Computed values

[MACE-MPA-0 (machine-learned potential)] Mo2Co [Fm-3m, #225] (remark: not the ground state): volume = 15.5 Å³ per atom
[PBE+U] PtFe3Mn4O12 [P-1, #2]: volume = 10.7 Å³ per atom
[DFT (PBEsol)] Cs2NaInCl6 (cesium sodium indium chloride) [Fm-3m, #225], -0.8% biaxial strain in the (001) plane: lowest optical phonon at the zone centre (negative if imaginary) = 16.41 cm⁻¹, mean electronic relative permittivity = 2.992, long-wavelength refractive index (mean over directions) = 1.730, birefringence (extraordinary less ordinary index) = 0.001
[PET-OMat-S (machine-learned potential)] Co2PtRuSi4 [Pm, #6]: formation energy = -0.58 eV per atom
[DFT (PBE)] AlB3N4 [P-43m, #215], +4.5% uniaxial strain along [111]: volume = 7.3 Å³ per atom
[revPBE] Zn2PI [R3m]: calculated band gap = 1.01 eV
[PBE+D3(BJ)] Nb3SnS6Se2 [Pm, #6]: volume = 20.4 Å³ per atom
[GFN1-xTB (tight binding)] ZrTi3Se8 [P-4m2], +2% biaxial strain in the (100) plane, other dimensions held (remark: doubtful: so small a gap may close between the k-points): calculated band gap = 0.02 eV
[SevenNet-l3i5 (machine-learned potential)] AlScN2 [P4/mmm]: volume = 10.2 Å³ per atom
[DFT (PBEsol)] MgS (magnesium sulphide) [P6_3mc, #186], at 1.5 GPa: change in volume = -2.415 %
[PBEsol+D3] Ga2PAs [Pmn2_1, #31], -2% biaxial strain in the (001) plane (remark: doubtful: the k-points may have missed a band edge, or a crossing of bands): mean electron effective mass = 0.08 electron masses
[DFT (PBEsol)] Ti2NbVO8 [Cm, #8], +2% biaxial strain in the (001) plane, other dimensions held: net magnetic moment = 0.17 μB per atom
[PBE0@PBE] cubic ZrO2 [Fm-3m]: calculated band gap = 6.17 eV [experiment: band gap 5.8 eV (cubic fluorite, indirect)]
[DFT (PBE)] InBAs2 [P3m1]: volume = 21.1 Å³ per atom
[DFT (PBE)] Sc2AgSn [F-43m, #216]: formation energy = -0.08 eV per atom
[DFT (r2SCAN)] NaAuHg [P-6m2, #187]: formation energy = -0.28 eV per atom
[DFT (r2SCAN)] ZrMoSi4 [Cmme]: calculated band gap = 0.00 eV
[DFT (PBE)] MgTiO3 (magnesium metatitanate) [C2/m, #12], +3% biaxial strain in the (001) plane: volume = 11.8 Å³ per atom [experiment: unstrained MgTiO3 (R-3): volume 10.26 Å³/atom (diffraction)]
[DFT (r2SCAN)] TaWRe2P4 [Amm2, #38]: density of states within about 0.2 eV of the Fermi level = 0.429 states/eV per atom
[DFT (PBE)] NaHg2 [P6/mmm, #191]: density of states within about 0.2 eV of the Fermi level = 0.315 states/eV per atom, Drude plasma energy (mean over directions) = 6.918 eV, Drude plasma energy (in the basal plane) = 6.226 eV, Drude plasma energy (along c) = 8.128 eV, resistivity times mean free path, ρλ (mean over directions) = 12.57 10⁻¹⁶ Ω m², resistivity times mean free path, ρλ (in the basal plane) = 14.48 10⁻¹⁶ Ω m²
[PBE0@PBE] LaLuAl2O6 [P-3m1, #164], at 9 GPa: calculated band gap = 6.36 eV
[DFT (PBEsol)] InI (indium(I) iodide) [Fm-3m, #225]: calculated smallest direct gap = 0.813 eV
[AM05] CsO (cesium peroxide) [Fm-3m, #225], at 1 GPa: density of states within about 0.2 eV of the Fermi level = 2.038 states/eV per atom, mean Fermi velocity = 2.537 10⁵ m/s, enthalpy relative to the Immm structure = 519.0 meV/atom
[DFT (r2SCAN)] cubic lead titanium oxide [Pm-3m, #221]: volume = 12.2 Å³ per atom [experiment: PbTiO3 (P4mm): volume 12.63 Å³/atom (diffraction)]